| crystal | symmetry | system | method | remark | result | expt. |
|---|---|---|---|---|---|---|
| LaInS2 | R-3m | +3% biaxial strain in the (0001) plane | PET-OMat-S (machine-learned potential) | - | volume per atom 30.1 Å³/atom | - |
| SiSn | F-43m | +0.75% biaxial strain in the (111) plane | GFN1-xTB (tight binding) | - | total energy per atom referenced to zero strain 0.971 meV atom⁻¹; average in-plane stress (σ_xx + σ_yy)/2 (tensile > 0) 0.790 GPa | - |
| orthorhombic La4GePTe2 | Imma | Imma-ordered, unlike-pair fraction 46% | SOGGA | doubtful: it includes the strain energy of another functional's geometry | formation energy per atom -1.42 eV per atom | - |
| trigonal Hf3TiSe5Te3 | P3m1 | - | r2SCAN+D3(BJ) | - | formation energy per atom -1.28 eV per atom | - |
| trigonal Zr2PdAg3Al2 | P3m1 | - | HSEsol | - | volume per atom 17.7 Å³/atom | - |
| monoclinic PdNb2S6 | C2/m | [010] axis strained uniaxially by +2% | rVV10 | - | volume per atom 20.2 Å³/atom | - |
| rhombohedral Ca2TaZrO6 | R3 | - | MACE-MPA-0 (machine-learned potential) | - | frequency of the lowest Γ-point optical mode (negative values denote imaginary frequencies) 150.7 cm⁻¹ | - |
| RbAuF4 | P4/mmm | at 2.5 GPa | DFT (LDA) | - | volume per atom 17.7 Å³/atom | RbAuF4 (I4/mcm) at ambient pressure: volume 18.86 Å³/atom (diffraction) |
| orthorhombic AgSbSe | Pnma | [001] axis strained uniaxially by -1.6% | SG4 | - | volume per atom 28.3 Å³/atom | - |
| trigonal CoAg4Cu3 | P3m1 | under biaxial strain of +0.75% in the (10-10) plane | DFT (r2SCAN) | - | c-axis lattice parameter 17.91 angstrom; crystallographic density D_x 9.656 g/cm3; mean nearest-neighbour (NN) spacing 2.675 angstrom; shortest center-to-vertex distance in the Co coordination polyhedron 2.736 angstrom; distance from Co to its farthest first-shell neighbor 2.770 angstrom; strain component in the direction normal to (10-10) -0.881 % | - |
| rhombohedral InGa6Sb5As2 | R3m | - | DFT (r2SCAN) | - | volume per atom 28.0 Å³/atom | - |
| tetragonal Sn2Cd3SeTe4 | I4mm | - | hybrid DFT (HSE06) | - | density of states N(E) averaged over approximately E_F ± 0.2 eV 0.138 states/eV per atom | - |
| tetragonal Cd4MnS4Se | I-4 | collinear AFM, moments changing sign from one (101) plane to the next | DFT (r2SCAN) | - | net spin moment 0.00 μ_B/atom | - |
| monoclinic Cu4NiSn | C2 | - | DFT-PBEsol | - | calculated band gap E_g 0.00 eV | - |
| triclinic C6H12As2O8 | P-1 | - | rVV10 | without LO-TO splitting | highest-frequency Γ mode without LO–TO splitting 3356 cm⁻¹ | - |
| rhombohedral Ga4Al3N2As5 | R3m | - | DFT-PBEsol | - | formation energy per atom -0.29 eV per atom | - |
| hexagonal SrCaNI | P6_3mc | - | DFT (r2SCAN) | - | volume per atom 24.9 Å³/atom | - |
| 21H-silicon carbide | - | under biaxial strain of -1.5% in the (0001) plane | EDIP (force field) | - | total energy per atom referenced to zero strain 7.643 meV atom⁻¹; average in-plane stress (σ_xx + σ_yy)/2 (tensile > 0) -7.993 GPa | - |
| monoclinic Co2Ru4Ni6Cu3 | C2/m | [010] axis strained uniaxially by -0.75% | HSE12 | - | calculated band gap E_g 0.00 eV | - |
| tetragonal Ti4RuPd | P4/mmm | - | hybrid DFT (HSE06) | - | calculated band gap E_g 0.00 eV | - |
| tetragonal K2BaPtO4 | I-4m2 | - | optB88-vdW | doubtful: a missing or small moment may come from starting with too little spin, or none | density of states N(E) averaged over approximately E_F ± 0.2 eV 1.434 states/eV per atom | - |
| monoclinic Sc4ZrSe | C2/c | - | MACE-MPA-0 (machine-learned potential) | - | incompressibility 59 GPa | - |
| hexagonal BaAu2 | P6/mmm | - | DFT (LDA) | - | volume per atom 26.2 Å³/atom | volume 27.44 Å³/atom (diffraction) |
| monoclinic Hf3Ti2S5Se5 | Cm | -3% equibiaxial strain in (010), other strain components zero | r2SCAN+D3(BJ) | - | total energy per atom referenced to zero strain 13.41 meV atom⁻¹; average in-plane stress (σ_xx + σ_yy)/2 (tensile > 0) -3.388 GPa | - |